Calculations on Tl2BeGeTe4 (space group I-42m) with r2SCAN yield an electronic permittivity by r2SCAN of 12.20. With r2SCAN, we obtain for MgBe2Te3 (space group Cc) an electronic permittivity by r2SCAN of 6.27. With r2SCAN, we obtain for Mg2In2Te5 (space group C2) an electronic permittivity by r2SCAN of 6.95. With r2SCAN, we obtain for Li2SeO4 (space group R-3) an electronic permittivity by r2SCAN of 2.44. Calculations on ZnGeAsP (space group Cc) with r2SCAN yield an electronic permittivity by r2SCAN of 11.84. With r2SCAN, we obtain for Bi4MgO9 (space group P2/c) an electronic permittivity by r2SCAN of 5.72. With r2SCAN, we obtain for CaGa2Te4 (space group Cccm) an electronic permittivity by r2SCAN of 9.01. With r2SCAN, we obtain for CuBeGaSe3 (space group Cm) an electronic permittivity by r2SCAN of 7.68. Calculations on GaGeSe (space group R-3m) with r2SCAN yield an electronic permittivity by r2SCAN of 8.83. With r2SCAN, we obtain for Na2O (space group Fm-3m) an electronic permittivity by r2SCAN of 2.85. With r2SCAN, we obtain for BeAl2SiN4 (space group Pmn21) an electronic permittivity by r2SCAN of 4.23. With r2SCAN, we obtain for MgGeAs2 (space group I-42d) an electronic permittivity by r2SCAN of 10.01. With r2SCAN, we obtain for CuGaSnSe4 (space group I-4) an electronic permittivity by r2SCAN of 9.01. With r2SCAN, we obtain for Ta3N5 (space group Cmcm) an electronic permittivity by r2SCAN of 9.38. Calculations on Te2O5 (space group P21) with r2SCAN yield an electronic permittivity by r2SCAN of 4.27. With r2SCAN, we obtain for Ca2LaSbO6 (space group P21/c) an electronic permittivity by r2SCAN of 3.80. Experimentally, BaSnO3 (Pm-3m) has an electronic permittivity of 3.39 (cubic perovskite, single crystal, melt-grown, ellipsometry). Calculations on cubic BaSnO3 (space group Pm-3m) with r2SCAN yield an electronic permittivity by r2SCAN of 4.35. With r2SCAN, we obtain for MgZn2Te3 (space group Cc) an electronic permittivity by r2SCAN of 6.72. Calculations on GaAlAsP (space group R3m) with r2SCAN yield an electronic permittivity by r2SCAN of 9.02. With r2SCAN, we obtain for SO3 (space group P21/c) an electronic permittivity by r2SCAN of 2.47. With r2SCAN, we obtain for AuInTe2 (space group Ibam) an electronic permittivity by r2SCAN of 9.75. As measured, La2O2S (P-3m1) has an electronic permittivity of 4.67. With r2SCAN, we obtain for hexagonal La2O2S an electronic permittivity by r2SCAN of 4.88. Calculations on ilmenite-type CuVO3 (space group R-3) with r2SCAN yield an electronic permittivity by r2SCAN of 17.57. Calculations on TaSbO5 (space group Cc) with r2SCAN yield an electronic permittivity by r2SCAN of 4.65.